First-principles data

We ran GGA-PBEsol on N3NbV2 (P-6) (+1.5% biaxial strain in the (0001) plane) and found that its electronic density of states near the Fermi level (within about 0.2 eV) is 0.270 states/eV per atom, its strain energy is 9.147 meV atom⁻¹ and its average of the two in-plane principal stresses (tension taken as positive) is 9.972 GPa. When Al2LiNi (Fm-3m) (at 8 GPa) is calculated with DFT-LDA, the electronic density of states near the Fermi level (within about 0.2 eV) is 0.233 states/eV per atom and the Fermi velocity averaged over the Fermi surface is 9.524 10⁵ m/s. When C3Si3Sn2 (Cm) (+0.75% uniaxial strain along [001]) is calculated with SCAN, the electronic density of states near the Fermi level (within about 0.2 eV) is 0.111 states/eV per atom. When HfMo3N4 (P-3m1) (-1.5% biaxial strain in the (0001) plane) is calculated with GGA-PBEsol, the electronic density of states near the Fermi level (within about 0.2 eV) is 0.353 states/eV per atom, the strain energy is 9.461 meV atom⁻¹ and the average of the two in-plane principal stresses (tension taken as positive) is -10.06 GPa. Experiment gives Br3Fe (R-3) an ordered moment of 4.9 μB (single crystal, for Fe, 4.8 K, single-crystal neutron diffraction). We ran DFT-LDA on Br3Fe (R-3) (remark: not the ground state) and found that its electronic density of states near the Fermi level (within about 0.2 eV) is 0.643 states/eV per atom, its spin polarization near the Fermi level is -3.78 % and its largest local magnetic moment (spin contribution) is 3.731 Bohr magnetons. When O4RuW (Cmmm) (+2.4% biaxial strain in the (001) plane) is calculated with PW91, the electronic density of states near the Fermi level (within about 0.2 eV) is 0.451 states/eV per atom. We ran GGA-PBEsol on Mo2Ti (I4/mmm) and found that its electronic density of states near the Fermi level (within about 0.2 eV) is 0.814 states/eV per atom. We ran GGA-PBE on BiO6RuSr2 (P4/mmm) and found that its electronic density of states near the Fermi level (within about 0.2 eV) is 0.324 states/eV per atom, its spin polarization near the Fermi level is -65.82 % and its largest local magnetic moment (spin contribution) is 1.099 Bohr magnetons. We ran GGA-PBEsol on Ni3Sb (Pm-3m) and found that its electronic density of states near the Fermi level (within about 0.2 eV) is 0.862 states/eV per atom and its Fermi velocity averaged over the Fermi surface is 2.709 10⁵ m/s. When Al2Ru (Fm-3m) is calculated with WC, the electronic density of states near the Fermi level (within about 0.2 eV) is 0.404 states/eV per atom and the Fermi velocity averaged over the Fermi surface is 7.797 10⁵ m/s. We ran r²SCAN on Ti3P2S3 (P-62m) (-1.5% biaxial strain in the (0001) plane, other dimensions held) and found that its electronic density of states near the Fermi level (within about 0.2 eV) is 0.213 states/eV per atom. When Ag3Au (Cmmm) is calculated with GGA-PBEsol, the electronic density of states near the Fermi level (within about 0.2 eV) is 0.276 states/eV per atom. When Pb2Pt3STe (R3m) (-1.5% uniaxial strain along [0001]) is calculated with GGA-PBE (remark: doubtful), the electronic density of states near the Fermi level (within about 0.2 eV) is 0.263 states/eV per atom. We ran GGA-PBE on CrMo2N4Ta (P3m1) (at 3 GPa) (remark: doubtful) and found that its electronic density of states near the Fermi level (within about 0.2 eV) is 0.392 states/eV per atom. When CPbSeTi (P3m1) is calculated with r2SCAN+rVV10, the electronic density of states near the Fermi level (within about 0.2 eV) is 0.413 states/eV per atom and the Fermi velocity averaged over the Fermi surface is 6.216 10⁵ m/s. We ran DFT-LDA on Au2Bi2Cl2NP (R3m) (at 4.5 GPa) and found that its electronic density of states near the Fermi level (within about 0.2 eV) is 0.303 states/eV per atom. When WSiC2 (P3m1) is calculated with LDA (VWN), the electronic density of states near the Fermi level (within about 0.2 eV) is 0.267 states/eV per atom and the Fermi velocity averaged over the Fermi surface is 4.596 10⁵ m/s. When AgAu2Sb (R-3m) (at 4.5 GPa) is calculated with LAK, the electronic density of states near the Fermi level (within about 0.2 eV) is 0.369 states/eV per atom. When PdPtSi4Ti2 (Pm) (+1% uniaxial strain along [010]) is calculated with rev-vdW-DF2, the electronic density of states near the Fermi level (within about 0.2 eV) is 0.421 states/eV per atom. We ran MS2 on a sheet of NbWS2Te2 (+1% biaxial strain in its plane) and found that its electronic density of states near the Fermi level (within about 0.2 eV) is 0.599 states/eV per atom. Measurements on unstrained PbFe0.5Nb0.5O3 (alloy, rhombohedral perovskite, R3) find an ordered moment of 2.55 μB (polycrystal, for Fe, 4.2 K, neutron diffraction). We ran DFT-LDA on Pb2FeNbO6 (P4/mmm) (+0.8% uniaxial strain along [001]) and found that its electronic density of states near the Fermi level (within about 0.2 eV) is 0.319 states/eV per atom, its spin polarization near the Fermi level is -47.51 % and its largest local magnetic moment (spin contribution) is 2.900 Bohr magnetons. When WMoO6 (P4/mmm) is calculated with DFT-LDA (remark: doubtful), the electronic density of states near the Fermi level (within about 0.2 eV) is 0.101 states/eV per atom. We ran DFT-LDA on FeTi2S4 (C2/m) (+1% biaxial strain in the (001) plane) (remark: doubtful: the average over energy may be far from the value at the Fermi level itself, and can even change the other way) and found that its electronic density of states near the Fermi level (within about 0.2 eV) is 0.528 states/eV per atom. When NiSbTe4 (P2/m) is calculated with GGA-PBEsol, the electronic density of states near the Fermi level (within about 0.2 eV) is 0.587 states/eV per atom. We ran r²SCAN on KScNb2O6 (Amm2) (on the lattice of KScTi2O6) and found that its electronic density of states near the Fermi level (within about 0.2 eV) is 0.306 states/eV per atom. When Al2Cu2Ga (P3m1) is calculated with r²SCAN, the electronic density of states near the Fermi level (within about 0.2 eV) is 0.270 states/eV per atom. We ran r²SCAN on AuSn (Pm-3m) and found that its electronic density of states near the Fermi level (within about 0.2 eV) is 0.408 states/eV per atom, its Fermi velocity averaged over the Fermi surface is 13.36 10⁵ m/s and its relative total energy (P63/mmc phase taken as zero) is 221.8 meV atom⁻¹. We ran MS2 on LaMg (Pm-3m) (on the lattice of LaZn) and found that its electronic density of states near the Fermi level (within about 0.2 eV) is 0.857 states/eV per atom and its Fermi velocity averaged over the Fermi surface is 4.627 10⁵ m/s. We ran DFT-LDA on Si7C3 (Imm2) (at 4 GPa) and found that its electronic density of states near the Fermi level (within about 0.2 eV) is 0.203 states/eV per atom. When MoSe4Ta (Cm) (+2% biaxial strain in the (100) plane) is calculated with DFT-LDA, the electronic density of states near the Fermi level (within about 0.2 eV) is 0.525 states/eV per atom. When CdAg2 (Fd-3m) is calculated with vdW-DF-cx, the electronic density of states near the Fermi level (within about 0.2 eV) is 0.325 states/eV per atom. When TiWRu2 (P4/mmm) is calculated with GGA-PBEsol, the electronic density of states near the Fermi level (within about 0.2 eV) is 0.700 states/eV per atom and the Fermi velocity averaged over the Fermi surface is 4.660 10⁵ m/s.